Calculated properties

1. C8H16Br2S2Se [C2/c]: r2SCAN+rVV10 mean Bader effective charge Q_B of C -0.05 e, mean Bader effective charge Q_B of H 0.05 e, mean Bader effective charge Q_B of Se 0.33 e, mean Bader effective charge Q_B of S 0.07 e, mean Bader effective charge Q_B of Br -0.45 e
2. monoclinic LiSrAuS₂ [P2/c]: HSE06 calculated direct band gap 3.36 eV, calculated energy gap including spin-orbit interaction 2.90 eV, calculated lowest direct energy gap with spin–orbit effects 3.23 eV
3. monoclinic H₁₄B₁₂O₁₂ [P2₁/c]: r2SCAN+rVV10 volume 7.2 Å³/atom; vs observed: volume = 7.51 Å³/atom (293 K, diffraction)
4. orthorhombic Na₂AgRhF₈ [Cmmm]: r2SCAN net magnetic moment μ 0.00 μB per atom
5. orthorhombic HfTi₂Se [Cmcm]: r2SCAN DOS(E_F) (with SOC) 0.57 per eV per atom
6. tetragonal Pd₇InTe₂ [I4/mmm]: r2SCAN CIELAB lightness 82, CIE 1976 a* coordinate 2, b* (CIELAB color) 7, metric chroma C*_ab 7
7. SnGe4Te4Se [R3m]: r2SCAN+rVV10 E_hull 33 meV atom⁻¹, atomisation energy per atom 3.36 eV/atom, mass density 6.09 g/cm^3, formation enthalpy with spin-orbit coupling -0.111 eV/atom
8. K2AlH4F [P4/mmm]: r2SCAN shifted to the HSE06 gap photon energy hν at the 1 per micron onset of direct absorption 4.36 eV, calculated absorption threshold measured from the band-gap energy 1.27 eV, photon energy hν at the 10 per micron onset of direct absorption 5.26 eV, linear absorption coefficient (direct transitions, 589 nm) 0.00 per μm, ideal solar cell efficiency for a 0.5 μm thick absorber with direct absorption only 0.0 %